Simulation summary

When GaAlSb2 (space group #115) is calculated with r2SCAN meta-GGA, the calculated density is 4.84 g/cm³, the decomposition energy (negative if stable) is 3 meV atom⁻¹ and the E_coh is 3.13 eV atom⁻¹.
We ran r²SCAN+rVV10 on Al2VSe4 (space group #164) and found that its E_f is -1.0 eV atom⁻¹.
We ran HSE06 hybrid DFT on Ag2CdSiS4 (space group #7) and found that its theoretical direct band gap is 2.63 eV. Measurements on Ag2CdSiS4 (Pmn21) find a band gap of 2.56 eV (powder, diffuse reflectance).
We ran r2SCAN meta-GGA on TaCu3 (space group #225) and found that its shear modulus μ is 54 GPa and its Young's modulus is 149 GPa.
When CuAl2S4 (space group #227) is calculated with r2SCAN meta-GGA, the cell volume per atom is 17 A^3/atom.
We ran AFQMC on cohesion (against r²SCAN) on dolomite-type MgSn(BO3)2 and found that its AFQMC correction to E_coh is -0.03 eV atom⁻¹.
We ran the RPA on a reaction (on r²SCAN's orbitals) on NaNbS2 (space group #194) and found that its RPA-calculated energy change on liberating solid sulfur is 2.48 eV per S atom.
When CaAl2Sb2O7 (space group #155) is calculated with AFQMC on cohesion (against r²SCAN), the AFQMC correction to E_coh is -0.03 eV atom⁻¹.
We ran r2SCAN meta-GGA on InSiS3 (space group #162) and found that its total magnetic moment per atom is 0.0 Bohr magnetons per atom.
We ran r2SCAN meta-GGA on Ag2Ga2Te3S (space group #5) and found that its E_f is -0.4 eV atom⁻¹.
We ran HSE06 fit to orders on Sr3Cr2O7 (space group #139) (transition: Néel) and found that its mean-field Néel temperature T_N from HSE06 energy mapping is 173 K, its HSE06 Weiss constant from a fit to ordered spin states is -174 K, its magnon band width W_mag (HSE06 fit to spin configurations) is 50 meV and its magnon velocity from HSE06 energy mapping is 17.5 km/s.
We ran r²SCAN+rVV10 on the (310) orthorhombic HCl surface and found that its surface energy σ is 0.1 J m⁻².
We ran r²SCAN+rVV10 on the (30-31) HfMoP surface (space group #189) and found that its surface energy σ is 2.9 J m⁻².
When Hg2BeTe3 (space group #44) is calculated with r2SCAN meta-GGA, the K_0 is 45 GPa.
We ran r²SCAN+DMFT at 600 K with a fixed double counting, paramagnetic on Ti3Zn2O (space group #213) and found that its band gap of the paramagnetic state from DMFT is 0.0 eV, its m*/m_DFT from DMFT is 1.28, its γ_DMFT per f.u. is 17.8 mJ/(mol K²), its DMFT instantaneous local magnetic moment is 1.626 Bohr magnetons and its long-time local moment from DMFT is 0.26 Bohr magnetons.
When α-KAlH4 is calculated with r2SCAN meta-GGA, the calculated density is 1.28 g/cm³, the decomposition energy (negative if stable) is -40 meV atom⁻¹ and the E_coh is 2.57 eV atom⁻¹. When it is measured, the density is 1.24 g/cm³.